Simulation summary

formula; space group; case; method; result; measured
Hf6CN3; Pm, #6; Zr substituting for Hf (site 1 of 6), 16.7% Zr substitution; PBE; density of states within about 0.4 eV of the Fermi energy 0.453 states/eV per atom; -
ordered In0.25Ga0.25Al0.5P; R3m, #160; neutral antisite Ga on the P sublattice (next to 3 Al and 1 Ga), 32-atom host supercell; PBEsol; "calculated maximum gap around the Fermi energy 0.282 eV; calculated E_LUMO − E_HOMO 0.000 eV"; -
MgSiO3 ilmenite; -; (10-11) facet, 7.8 Å thick film; PBE+D3(BJ); E_vac − E_CBM 2.15 eV; -
willemite-II Si3N4; I-43d, #220; -; PBEsol; V/N 9.6 Å3/atom; Si3N4 (P63/m): volume = 10.40 Å³/atom (295 K, diffraction)